Calculated properties

r2SCAN+rVV10 run on monoclinic FeNbTa4 [C2/m] finished: calculated band gap = 0.00 eV
DFT-PBEsol run on orthorhombic PdSr3Ba2 [Immm] finished: calculated band gap = 0.00 eV
vdW-DF3-opt2 run on (010) monoclinic CuSr2 surface [C2/m], slab thickness = 6.4 Å (remark: doubtful) finished: density of states within about 0.2 eV of the Fermi level = 0.745 states/eV per atom
DFT-HSE06 run on Ga4NPAs2 [Pmm2], Sb substituting for P, 1 in 4 finished: density of states within about 0.4 eV of the Fermi level = 0.022 states/eV per atom
mBEEF run on YSc2Ti3Pt3 [Amm2] finished: density of states within about 0.4 eV of the Fermi level = 0.897 states/eV per atom
DFT-PBEsol run on AlB2-type VB2 [P6/mmm] finished: calculated band gap = 0.00 eV [observed: band gap = 0 eV (a metal, no gap)]
HSEsol run on (11-20) trigonal ZnCdMg2O4 surface [P3m1], slab thickness = 8.3 Å finished: calculated band gap = 2.84 eV
r2SCAN+D3(BJ)-ATM run on tetragonal CdIn2O4 (cadmium indate) [I4_1/amd], Bi-on-Cd substitution, on 1 of 4 sublattice sites finished: substitution energy = 1.56 eV
DFT-HSE06 run on FePt2Ni8 [C2/m], (100) surface, 6.2 Å film (remark: doubtful: it includes the strain energy of another functional's geometry) finished: surface energy = 1.83 J/m²
DFT-PBEsol run on monoclinic CoBaS2O8 [C2/m] finished: volume = 13.7 Å³ per atom
OFR2 run on (0001) trigonal RhRu2 surface [P-3m1], slab thickness = 12.8 Å finished: density of states within about 0.2 eV of the Fermi level = 1.261 states/eV per atom
GAM run on Nb3As2P [Imm2], (010) surface, 10.2 Å film (remark: doubtful: it includes the strain energy of another functional's geometry) finished: surface energy = 2.40 J/m²
DFT-HSE06 run on orthorhombic Sn2In2AlPtSr3 [Amm2] (remark: doubtful: it includes the strain energy of another functional's geometry) finished: energy of mixing from Sr3PtIn3Sn2 and Sr3PtAl3Sn2 in the P-62m structure = -0.461 meV/atom
DFT-r2SCAN run on rhombohedral ordered GaSe0.5S0.5 [R3m], two-dimensional (2D) nanosheet, 2 monolayers (remark: doubtful) finished: electron affinity = 3.56 eV
DFT-HSE06 run on CuRu2NbTa2, film, in (110) orientation,, thickness ≈ 8 Å, Co substituted for the outermost Ru finished: calculated band gap = 0.00 eV
DFT-HSE06 run on hexagonal Al3As2Sb [P6_3mc], neutral missing Al atom (next to 4 As), 48-atom host supercell (remark: doubtful: the moment doesn't fit the electron count, so bands are partly filled on this k-mesh) finished: calculated widest gap near the Fermi level = 0.650 eV, calculated gap between filled and empty levels = 0.000 eV, net spin moment of the cell = 2 μB, largest spin moment on one atom = 0.249 μB
DFT-r2SCAN run on YAlGeO5 [Pbam], Pb substituting for Al, 1 in 4 finished: lattice constant a = 7.382 Å, lattice constant b = 8.448 Å, lattice constant c = 5.771 Å, mean distance from the doped site to its 6 nearest neighbours = 2.216 Å, change in volume per atom = 6.262 %
PBEsol+DMFT run on hexagonal Ni2AsSe2 [P6_3/mmc], two-dimensional (2D) nanosheet, 1 layer thick finished: largest lasting moment of a d shell in the paramagnet = 0.063 μB, largest instantaneous moment of a d shell = 1.041 μB, mass enhancement of the quasiparticles = 1.165
HSEsol run on monoclinic Al4Pt2Ir [C2/m] finished: volume = 14.8 Å³ per atom
DFT-HSE06 run on rhombohedral Sc8C3O [R-3m], neutral native C interstitial, relative to the pure elements, supercell of 48 atoms (remark: doubtful: it includes the strain energy of another functional's geometry) finished: formation energy = -1.94 eV
rev-vdW-DF2 run on HfPd4Te5Se5 [P3m1], neutral Te vacancy (site 3 of 5), 45-atom cell, from the pure elements finished: formation energy = 0.92 eV
DFT-HSE06 run on Sr2P2O7 [C2/m], Sn substituting for P, 16.7% Sn finished: calculated widest gap near the Fermi level = 3.466 eV, calculated gap between filled and empty levels = 2.221 eV, net spin moment of the cell = 1 μB, largest spin moment on one atom = 0.831 μB
MS0 run on monoclinic Bi5Sb7 [Cm], neutral Sb on the Bi site (site 1 of 3), supercell size: 36 atoms, chemical potential limit: Bi-rich (remark: doubtful: it includes the strain energy of another functional's geometry) finished: formation energy = 0.00 eV
r2SCAN+D3(BJ) run on CaCu2Sb2O4Se2 [P-1], As substituting for Se, 1 in 8 (remark: doubtful) finished: substitution energy = 1.01 eV